Calculated properties

* NiCo9Al2 (P-3m1, #164), at 2.5 gigapascals: DFT-PBEsol volume per atom 11 Å³ per atom
* SrMnSi (P4/nmm, #129): DFT (LDA) net spin moment 0.6 μB/atom
* Li3Mn3SbO8 (C2/m, #12), (001)-plane biaxial strain: +3.6%: DFT-PBEsol a 10.63 Å, b-axis lattice constant 6.364 Å, c 6.046 Å, crystal density 4.383 g cm⁻³, mean nearest-neighbour distance 1.998 Å, shortest O–neighbor distance in the first coordination shell 1.949 Å
* YScInN3 (P3m1, #156), (0001)-plane biaxial strain: +3%: GW (G₀W₀@PBE) calculated Eg (direct) 2.559 eV
* TaNbAsP (Imm2, #44), +6.75% shear deformation between [001] and [010]: rev-vdW-DF2 calculated band gap Eg 0.0 eV
* CoNi2GeAl2 (P4mm), -2.4% uniaxial strain along [110]: DFT-PBE mean transverse strain ε_trans 0.860 %
* Y6ScGaN8 (P2/m, #10): PET-OMAD-S (machine-learned potential) volume per atom 13 Å³ per atom
* Zr5Al2C3 (R-3m, #166): PET-MAD-S 1.6 (machine-learned potential) lowest ω_opt(Γ) (< 0 if imaginary) 59.54 1/cm
* CoAl (Pm-3m), on the lattice of RuAl: DFT (r2SCAN) net spin moment 0.2 μB/atom
* CaCdF4 (P4/mmm, #123), (100)-plane biaxial strain: -0.8%: DFT-PBE volume per atom 14 Å³ per atom
* WMoTe4, sheet: HSE06@PBE calculated Eg (direct) 1.599 eV
* tetragonal strontium titanium trioxide: revPBE calculated Eg (direct) 1.779 eV [measured: band gap = 3.2 eV (single crystal, 4.2 K, spectroscopic ellipsometry)]
* Nb5Co11 (P4mm, #99): MACE-MPA-0 (machine-learned potential) ΔEf -0.1 eV per atom
* In2GaAlN4 (P3m1), -1.2% uniaxial strain along [0001]: DFT-PBEsol directionally averaged hole effective mass (harmonic mean) 0.300 m₀, E_strain 1.604 meV/atom, uniaxial stress (tension positive) -3.113 GPa
* elemental selenium (P3_121, #152): DFT (LDA) calculated Eg (direct) 0.387 eV [measured: smallest direct gap = 1.95 eV (at an unstated temperature)]
* Ga4P2AsSb (I-4, #82): HSE06@PBE calculated band gap Eg 1.4 eV
* magnesium monoxide: GW (G₀W₀@PBE) calculated band gap Eg 7.2 eV [measured: band gap = 7.7 eV (approximate)]
* In2GaAl2As5 (Imm2, #44): WC calculated Eg (direct) 0.493 eV
* Sr2HfZrO6 (P4/mmm, #123): DFT-PBE calculated Eg (direct) 3.782 eV
* manganese monoselenide (P6_3/mmc, #194), at 8 gigapascals: revPBE (remark: not the ground state; doubtful; without LO-TO splitting) highest Γ-point phonon frequency 237 1/cm
* ScAlNb2O8 (C222, #21), (010)-plane biaxial strain: +3.6%: DFT (r2SCAN) calculated band gap Eg 2.2 eV
* hafnium(IV) silicate (C2, #5): PBE+U electron band mass 0.67 m₀
* GaSe (P-6m2): PBE+D3(BJ) C33 34.48 GPa, C44 10.61 GPa [measured: C33 = 35.7 GPa (ε, single crystal, Brillouin scattering), C44 = 10.4 GPa (Brillouin scattering by Chiang et al.)]
* Zn4InGaO7 (P6_3/mmc, #194), (0001)-plane biaxial strain: -1.2%: DFT (r2SCAN) calculated band gap Eg 1.4 eV [measured: Zn4InGaO7 (amorphous): optical gap = 2.85 eV (298 K, nominal target composition, film Zn content differs, Tauc plot)]